Calculations on Ga5AlP5As in Cm (+1% biaxial (001) strain at constant perpendicular cell length) with GFN1-xTB (tight binding) yield an energy relative to the unstrained cell of 2.087 meV/atom and a mean in-plane stress, positive in tension of 1.387 GPa.
Calculations on Al4NPSb2 in R3m (at a pressure of 0.5 GPa) with DFT-r2SCAN yield a density of states within about 0.2 eV of the Fermi level of 0.093 states/eV per atom.
With DFT-PBE, we obtain for Ba2ZnMoO6 in Fm-3m a lattice constant a of 8.180 Å, a density of 6.456 g/cm³ and a mean distance to the nearest neighbour of 2.150 Å. As measured, it has a = 8.103 Å.
With WC, we obtain for ZrNiSi2 in P4/mmm (at the lattice parameters of TiNiSi2) a net magnetic moment of 0.00 μB per atom.